HSE06 run on Ag2BiAlS4 (Pmn21) finished: ε∞ = 6.43, refractive index n = 2.54, birefringence magnitude = 0.360, normal-incidence reflectance below the band gap = 0.189, electronic part of the polarisability (αel) = 29.4 Å³ per formula unit
HSE06 run on KNaTe (Pnma) finished: ε∞ = 4.01, refractive index n = 2.00, birefringence magnitude = 0.007, normal-incidence reflectance below the band gap = 0.111, electronic part of the polarisability (αel) = 11.9 Å³ per formula unit
HSE06 run on layered perovskite distrontium titanate finished: ε∞ = 4.21, refractive index n = 2.05, birefringence magnitude = 0.030, normal-incidence reflectance below the band gap = 0.119, electronic part of the polarisability (αel) = 11.7 Å³ per formula unit [measured: electronic permittivity 4.5 (powder, infrared reflectivity fit)]
r2SCAN run on orthorhombic BaBi(SeO3)2Cl (Cmc21) finished: ε∞ = 3.99, phonon contribution to the static permittivity = 17.8, refractive index n = 2.00, birefringence magnitude = 0.133, normal-incidence reflectance below the band gap = 0.111, electronic part of the polarisability (αel) = 22.0 Å³ per formula unit
r²SCAN and r²SCAN+rVV10 run on orthorhombic BaLaCuSeS2 (Cmcm) finished: ε∞ = 6.01, phonon contribution to the static permittivity = 7.58, refractive index n = 2.45, birefringence magnitude = 0.202, normal-incidence reflectance below the band gap = 0.177, electronic part of the polarisability (αel) = 23.5 Å³ per formula unit
r2SCAN run on trigonal Sr3P6O6N8 (P-3) finished: ε∞ = 3.48, phonon contribution to the static permittivity = 8.40, refractive index n = 1.87, birefringence magnitude = 0.082, normal-incidence reflectance below the band gap = 0.091, electronic part of the polarisability (αel) = 30.2 Å³ per formula unit
HSE06 run on Cs2Li3I5 (C2/m) finished: ε∞ = 3.15, refractive index n = 1.77, birefringence magnitude = 0.016, normal-incidence reflectance below the band gap = 0.078, electronic part of the polarisability (αel) = 37.7 Å³ per formula unit
r2SCAN run on orthorhombic YBiO3 (Pnma) finished: ε∞ = 5.10, phonon contribution to the static permittivity = 22.7, refractive index n = 2.26, birefringence magnitude = 0.069, normal-incidence reflectance below the band gap = 0.149, electronic part of the polarisability (αel) = 10.4 Å³ per formula unit
r²SCAN+rVV10 and HSE06 run on monoclinic Mg4MnSe5 (Cm) finished: ε∞ = 4.45, phonon contribution to the static permittivity = 2.37, refractive index n = 2.11, birefringence magnitude = 0.010, normal-incidence reflectance below the band gap = 0.127, electronic part of the polarisability (αel) = 32.9 Å³ per formula unit
HSE06 run on triclinic Sm2Co(SO4)2(TeO3)2 (P-1) finished: ε∞ = 3.17, refractive index n = 1.78, birefringence magnitude = 0.105, normal-incidence reflectance below the band gap = 0.079, electronic part of the polarisability (αel) = 29.7 Å³ per formula unit
r2SCAN run on monoclinic Au2(Se2O5)(SeO3)2 (C2/c) finished: ε∞ = 4.30, phonon contribution to the static permittivity = 3.04, refractive index n = 2.07, birefringence magnitude = 0.362, normal-incidence reflectance below the band gap = 0.122, electronic part of the polarisability (αel) = 32.6 Å³ per formula unit
HSE06 run on tetragonal silver bismuth tungstate (I-4) finished: ε∞ = 4.67, refractive index n = 2.16, birefringence magnitude = 0.063, normal-incidence reflectance below the band gap = 0.135, electronic part of the polarisability (αel) = 21.2 Å³ per formula unit
HSE06 run on monoclinic ZnNiGaO4 (C2/c) finished: ε∞ = 4.79, refractive index n = 2.19, birefringence magnitude = 0.209, normal-incidence reflectance below the band gap = 0.139, electronic part of the polarisability (αel) = 9.42 Å³ per formula unit
r2SCAN run on orthorhombic CaBiVO5 (Pbca) finished: ε∞ = 4.14, phonon contribution to the static permittivity = 10.0, refractive index n = 2.03, birefringence magnitude = 0.055, normal-incidence reflectance below the band gap = 0.116, electronic part of the polarisability (αel) = 14.5 Å³ per formula unit
HSE06 run on K2Co(SeO4)2·2H2O (P-1) finished: ε∞ = 2.52, refractive index n = 1.59, birefringence magnitude = 0.095, normal-incidence reflectance below the band gap = 0.051, electronic part of the polarisability (αel) = 19.1 Å³ per formula unit
r²SCAN+U and HSE06 run on triclinic YBi2MnO6 (P1) finished: ε∞ = 5.04, phonon contribution to the static permittivity = 24.6, refractive index n = 2.24, birefringence magnitude = 0.209, normal-incidence reflectance below the band gap = 0.147, electronic part of the polarisability (αel) = 19.9 Å³ per formula unit
HSE06 run on hexagonal Ba5V3O12F (P63/m) finished: ε∞ = 3.14, refractive index n = 1.77, birefringence magnitude = 0.017, normal-incidence reflectance below the band gap = 0.077, electronic part of the polarisability (αel) = 37.0 Å³ per formula unit
HSE06 run on monoclinic BaAu2GeTe2S2 (C2) finished: ε∞ = 7.24, refractive index n = 2.69, birefringence magnitude = 0.326, normal-incidence reflectance below the band gap = 0.210, electronic part of the polarisability (αel) = 37.6 Å³ per formula unit
HSE06 run on AgMgGaSe3 (Cm) finished: ε∞ = 5.86, refractive index n = 2.42, birefringence magnitude = 0.030, normal-incidence reflectance below the band gap = 0.173, electronic part of the polarisability (αel) = 22.2 Å³ per formula unit
HSE06 run on Sr2MnNbO6 (C2/m) finished: ε∞ = 4.70, refractive index n = 2.17, birefringence magnitude = 0.136, normal-incidence reflectance below the band gap = 0.136, electronic part of the polarisability (αel) = 16.5 Å³ per formula unit
HSE06 run on orthorhombic BaSeS3 (Pnma) finished: ε∞ = 5.44, refractive index n = 2.33, birefringence magnitude = 0.238, normal-incidence reflectance below the band gap = 0.160, electronic part of the polarisability (αel) = 18.8 Å³ per formula unit
r2SCAN run on tetragonal YSc(AsO4)2 (I-4m2) finished: ε∞ = 3.59, phonon contribution to the static permittivity = 8.39, refractive index n = 1.90, birefringence magnitude = 0.140, normal-incidence reflectance below the band gap = 0.096, electronic part of the polarisability (αel) = 16.4 Å³ per formula unit
r2SCAN run on monoclinic Ba4Mg(CN2)4F2 (P21/c) finished: ε∞ = 3.41, phonon contribution to the static permittivity = 7.86, refractive index n = 1.85, birefringence magnitude = 0.074, normal-incidence reflectance below the band gap = 0.088, electronic part of the polarisability (αel) = 30.5 Å³ per formula unit
r²SCAN+U and HSE06 run on orthorhombic lithium cobalt arsenate (Pnma) finished: ε∞ = 3.21, phonon contribution to the static permittivity = 5.25, refractive index n = 1.79, birefringence magnitude = 0.013, normal-incidence reflectance below the band gap = 0.081, electronic part of the polarisability (αel) = 7.75 Å³ per formula unit